Calculated properties

According to Stillinger-Weber (force field), Cd$_{2}$HgZnSe$_{3}$S (Pmm2) (-2.4% biaxial strain in the (001) plane) has a volume of 25 A^3/atom.
At the PBEsol+U level, Hg$_{2}$Zn$_{3}$S$_{2}$Te$_{3}$ (Imm2) shows a volume of 26 A^3/atom.
At the PET-OMAD-S (machine-learned potential) level, LaCuSn3 (I4mm) (remark: doubtful: it relaxed to a cell whose proportions differ from the given one's by over 8%) shows a volume of 24 A^3/atom.
According to r²SCAN, ScHf$_{5}$ (P-62m) has a volume of 23 A^3/atom.
At the GGA-PBEsol level, MgInGaHfO6 (R3) shows a volume of 11 A^3/atom.
At the rev-vdW-DF2 level, TiPt$_{2}$Se$_{3}$Te$_{3}$ (P3m1) shows a volume of 24 A^3/atom.
According to GGA-PBEsol, Hg$_{2}$B (P-3m1) has a volume of 18 A^3/atom.
According to GGA-PBEsol, Ba$_{2}$Zn$_{4}$AlGaGe$_{2}$ (Amm2) has a volume of 21 A^3/atom.
According to r²SCAN, Ti$_{4}$Ni$_{3}$ (P6/mmm) has a volume of 14 A^3/atom.
At the r²SCAN level, LaTeCl (Pnma) shows a volume of 29 A^3/atom.
According to PET-OMat-S (machine-learned potential), In$_{3}$Al$_{4}$P$_{4}$As$_{3}$ (R3m) has a volume of 24 A^3/atom.
According to optB86b-vdW, CuNi$_{2}$Si (P4/mmm) has a volume of 11 A^3/atom.
At the GGA-PBEsol level, La2YLuPSbBi2 (Pm) shows a volume of 30 A^3/atom.
At the HISS level, Al$_{2}$Tl$_{2}$SSe$_{3}$ (P3m1) (-3% biaxial strain in the (0001) plane) shows a volume of 22 A^3/atom.
According to r²SCAN, InAlN$_{2}$ (R-3m) (at 12 GPa) has a volume of 10 A^3/atom.
According to HISS, tetragonal Fe6AlGaSi4 (iron aluminum gallium silicide) (I4/mmm) has a volume of 10 A^3/atom.
At the HSE level, Cs3AuIBr (Imm2) shows a volume of 54 A^3/atom.
At the HSE level, HfZrW$_{2}$Ge$_{2}$ (I4mm) shows a volume of 18 A^3/atom.
According to HISS, HfRhNiSn (F-43m) has a volume of 16 A^3/atom.
According to HSE, BaFeRhP$_{2}$ (I-4m2) (-0.5% uniaxial strain along [001]) has a volume of 19 A^3/atom.
At the r²SCAN level, fluorite-type MgH$_{2}$ shows a volume of 9 A^3/atom. Experimentally, MgH2 (P42/mnm) has a volume of 10.27 Å³/atom (diffraction).
At the r²SCAN level, PdNiGe2Si2 (R-3m) shows a volume of 16 A^3/atom.
According to PET-OMat-S (machine-learned potential), Zr$_{4}$TiGa (P4/mmm) has a volume of 21 A^3/atom.
At the SCAN level, Ti2RhPdGa2 (P-6m2) shows a volume of 15 A^3/atom.
At the MACE-MPA-0 (machine-learned potential) level, Pb$_{2}$HfZrO$_{6}$ (Imm2) shows a volume of 16 A^3/atom.
According to AM05, RuTi (R-3m) has a volume of 14 A^3/atom. As measured, RuTi (Pm-3m) has a volume of 14.47 Å³/atom (diffraction).
According to r²SCAN, alpha-TiCr$_{2}$ has a volume of 13 A^3/atom. As measured, TiCr2 (P63/mmc) has a volume of 14.05 Å³/atom (diffraction).
According to PET-OMat-S (machine-learned potential), SnSi$_{3}$ (Pmma) (-3% uniaxial strain along [001]) has a volume of 23 A^3/atom.
According to DFT-LDA, Ir$_{6}$Ge$_{2}$Si (P-6) has a volume of 14 A^3/atom.
At the GGA-PBEsol level, CaPdBi$_{2}$O$_{6}$ (R3) shows a volume of 14 A^3/atom.
At the HSE level, TiMoPtAl$_{3}$ (Amm2) shows a volume of 15 A^3/atom.
According to GGA-PBEsol, CaLaCoNi (Amm2) has a volume of 21 A^3/atom.